thortveitite-type As₂Mg₂O₇ [C2/m] (-1.5% equibiaxial strain in (010)) was studied in GGA-PBEsol, where its computed minimum direct energy gap equals 3.260 eV.
α-Li₂O was studied in GGA-PBE, where its computed minimum direct energy gap equals 4.885 eV.
Within PBE0@PBE, monoclinic MgO₇Zn₆ [C2/m] (+2.4% uniaxial deformation along [010]) is found to have a computed minimum direct energy gap of 3.797 eV.
Within GGA-PBEsol, an ultrathin sheet of Mo₃SSe₅ (in-plane strain: +1.5%, biaxial) is found to have a computed minimum direct energy gap of 1.353 eV.
Within r²SCAN, monoclinic CsLuO₈S₂ [C2/m] (+1.5% equibiaxial strain in (100)) is found to have a computed minimum direct energy gap of 6.185 eV.
tetragonal ordered Cs₂Na₀.₅Li₀.₅SbCl₆ [I4/mmm] (-1% uniaxial deformation along [001]) was studied in AM05, where its computed minimum direct energy gap equals 1.058 eV.
Experiment gives ITl (Cmcm) a band gap of 2.8 eV. Within RPBE, CsCl-type ITl is found to have a computed minimum direct energy gap of 1.988 eV.
Within r²SCAN, Al3PAs2 [P3m1] (on the lattice of Ga3PAs2) is found to have a computed minimum direct energy gap of 2.778 eV.
tetragonal Ca₂O₈TeW [I-4] (under biaxial strain of -3% in the (100) plane, other dimensions fixed) was studied in r²SCAN, where its computed minimum direct energy gap equals 3.770 eV.
Sn2GaNbO6 [P4/mmm] was studied in HSE06@PBE, where its computed minimum direct energy gap equals 2.350 eV.
As measured, TeZn (P63mc) has a band gap of 2.3 eV (nanostructure, micro-photoluminescence of single nanowires at room temperature). hexagonal TeZn [P6₃mc] (P = 4 GPa) was studied in GW (G0W0@PBE), where its computed minimum direct energy gap equals 2.508 eV.
Within GGA-PBEsol, Ge3N4 [P31c] is found to have a computed minimum direct energy gap of 2.232 eV.